Calculated properties

When Sm-type lithium metal is calculated with MEAM (force field), the volume per atom is 21 Å³/atom. In experiments on it, the volume is 21.06 Å³/atom (20 K, diffraction). When α-tantalum hemicarbide in P-3m1 (+3% axial strain in the [0001] direction) is calculated with GGA-PBEsol (remark: doubtful), the Fermi-surface average of v$_{F}$ is 3.797 10⁵ m/s, the Drude ħω_p (rms average over x, y and z) is 3.413 eV and the intraband plasma energy for polarisation parallel to the basal plane is 3.305 eV. We ran GGA-PBEsol on O3-NaRhO$_{2}$ (biaxially strained by -4.5% in the (0001) plane) and found that its ε$_{⊥}$ (normal to the (0001) plane) is 4.555 %. We ran GGA-PBEsol on rock-salt BaSe in Fm-3m (-1% uniaxial strain along [110]) and found that its calculated density is 5.114 g/cm3, its average nearest-neighbor distance ⟨d$_{NN}$⟩ is 3.272 Å, its shortest center-to-vertex distance in the Ba coordination polyhedron is 3.272 Å, its largest Ba–ligand distance in the first coordination shell is 3.281 Å and its average strain perpendicular to the loading direction is 0.305 %. In the lab, unstrained BaSe (B1, Fm-3m) shows a density of 5.02 g/cm³.